Simulation summary

formula	symmetry	system	theory	result	lab value
PdTl2KCl5	P4/mmm, no. 123	-	r2SCAN+rVV10	largest atomic moment 0.78 μB; magnetisation 0.00 T	-
Er4Ba3O9	R3, no. 146	-	HSE06	formation energy -3.3 eV/atom	-
RbBF4	I41/amd	start: r²SCAN	G₀W₀@r2SCAN	least direct gap by G0W0 from r2SCAN 13.07 eV; excess of the least direct gap over the band gap by G0W0 from r2SCAN 0.00 eV	-
ThZr2H7	I41md	-	r2SCAN	density 7.25 g/cm³; energy above competing phases 49 meV/atom; cohesive energy 3.92 eV/atom; states at Fermi level 0.33 per eV per atom	-
SrCrO2	P4/mmm	-	r2SCAN+U	density 5.22 g/cm³; energy above competing phases 37 meV/atom	-
TiO2	P6222, no. 180	-	HSE06	volume 20 Å³/atom	TiO2 (P42/mnm): volume = 10.40 Å³/atom (diffraction)
HfGdN2	Fd-3m, no. 227	-	PBE	density 11.35 g/cm³; energy above competing phases 5 meV/atom; cohesive energy 6.85 eV/atom; states at Fermi level 0.26 per eV per atom	-
Nb2SrO6	Pbcn, no. 60	-	PBE0	band gap by PBE0 6.14 eV	Nb2SrO6 (P21/c): band gap = 4.18 eV (powder, UV-vis diffuse reflectance absorption edge)
PdK2S6	P42/m, no. 84	-	r2SCAN+rVV10	density 2.94 g/cm³; energy above competing phases 20 meV/atom; cohesive energy 3.40 eV/atom	-
UFe2O6	P-31c, no. 163	-	r2SCAN	net magnetic moment 0.0 μB/atom	-
PtYSi	P-62m, no. 189	-	r2SCAN	formation energy -1.1 eV/atom	-
AlTi3	Fm-3m, no. 225	-	LDA	formation energy -0.1 eV/atom	AlTi3 (P63/mmc): formation enthalpy = -23.5 kcal/mol, or -0.255 eV/atom (298 K)
AlSr2LiO4	Cmc21, no. 36	-	r2SCAN	calculated band gap 3.8 eV	-
Co4MnSc	P-6m2, no. 187	-	r2SCAN	largest atomic moment 3.21 μB; magnetisation 1.36 T; size of the spin polarisation at Fermi level 55 %; lead of parallel spins over the best other order 131 meV per magnetic atom	-
FeF4	P-1, no. 2	-	PBE	calculated least direct gap 0.87 eV	-
NaClO4	P-43m, no. 215	-	PBE0	volume 14 Å³/atom	NaClO4 (Cmcm): volume = 13.58 Å³/atom (diffraction)